crystal & space group & case & theory & remark & result & experimental value \\
\hline
Cs$_3$K$_2$AgSb$_2$ & No. 166 & biaxially strained by -2.4% in the (10$\bar{1}$0) plane & GW (G0W0@r²SCAN) & - & calculated minimum direct energy gap 2.417 eV & - \\
ordered Si$_{0.5}$Sn$_{0.5}$ & No. 164 & -2% uniaxial strain parallel to [11$\bar{2}$0] & DFT (r2SCAN) & doubtful & calculated minimum direct energy gap 0.459 eV & - \\
C$_6$H$_7$ClO$_3$ & No. 1 & - & TPSSh & - & calculated minimum direct energy gap 6.353 eV & - \\
HfTeSe$_4$ & No. 12 & - & evGW0@r²SCAN & - & calculated minimum direct energy gap 1.078 eV & - \\
AgAu$_2$AsS$_4$ & No. 31 & - & B1WC & - & calculated minimum direct energy gap 1.946 eV & - \\
CsCu2P & I41/amd & at 2 GPa & hybrid DFT (HSE06) & - & calculated minimum direct energy gap 1.832 eV & - \\
Pb3STeSe & C2/m & +2.4% isotropic strain within the (100) plane & r²SCANh & - & calculated minimum direct energy gap 1.127 eV; E$_{strain}$ 6.443 meV/atom; mean in-plane stress (negative in compression) 1.344 GPa & - \\
W3Se2Te4 & P-6m2 & on the lattice of V3Se2Te4 & hybrid DFT (HSE06) & - & calculated minimum direct energy gap 0.449 eV & - \\
NaAuCl$_4$ & No. 15 & - & TPSSh & - & calculated minimum direct energy gap 2.611 eV & - \\
NaGaCr$_2$O$_8$ & No. 12 & (100) plane strained biaxially by +3.6%, remaining dimensions unchanged & DFT (r2SCAN) & - & calculated minimum direct energy gap 2.285 eV & - \\
CuTiNS & R-3m & at 16 GPa & DFT (r2SCAN) & - & calculated minimum direct energy gap 0.893 eV & - \\
SrCaMg4O6 & C2/m & +0.5% biaxial strain in the (001) plane & hybrid DFT (HSE06) & - & calculated minimum direct energy gap 4.942 eV; E$_{strain}$ 0.439 meV/atom; mean in-plane stress (negative in compression) 1.426 GPa & - \\
BiAsTe$_3$ & No. 160 & - & r²SCAN+D4 & - & calculated minimum direct energy gap 0.577 eV & - \\
ordered AuI$_2$Br$_{0.5}$Cl$_{0.5}$ & No. 6 & constrained to the Cu$_2$I$_4$BrCl lattice & DSH & - & calculated minimum direct energy gap 1.862 eV & - \\
CS2 & P42/mnm & - & DFT-LDA & - & calculated minimum direct energy gap 2.464 eV & - \\
CdAlBSnO6 & R3 & - & r²SCANh & - & calculated minimum direct energy gap 3.624 eV & - \\
Na3Mn2BiO6 & C2 & - & DD-r²SCANH & - & calculated minimum direct energy gap 2.708 eV; highest spin moment of any atom 3.767 μ_B & - \\
rock-salt YN & Fm-3m & +2.25% shear strain between [001] and [110] & DSH & - & calculated minimum direct energy gap 1.575 eV & unstrained YN (Fm-3m): smallest direct gap 1.45 eV (powder, optical absorption edge) \\
La$_2$YIn$_3$S$_6$ & No. 12 & - & HSE12 & - & calculated minimum direct energy gap 2.465 eV & - \\
BaMgNH & P63mc & - & r²SCAN+D3(BJ) & - & calculated minimum direct energy gap 2.299 eV & - \\
ScBi$_2$SeS$_3$Cl & No. 8 & biaxially strained by +1.5% in the (001) plane & hybrid DFT (HSE06) & - & calculated minimum direct energy gap 2.798 eV; E$_{strain}$ 2.954 meV/atom; mean in-plane stress (negative in compression) 1.309 GPa & - \\
Na2SiSe3 & Cmc21 & +1% biaxial strain in the (001) plane & DFT (PBEsol) & - & calculated minimum direct energy gap 2.278 eV & - \\
PbH3BrClF & Pnma & at 1 GPa & SOGGA11 & - & calculated minimum direct energy gap 2.836 eV & - \\
Pb$_5$SnS$_5$Se & No. 6 & +2% uniaxial strain parallel to [100] & hybrid DFT (HSE06) & - & calculated minimum direct energy gap 0.807 eV & - \\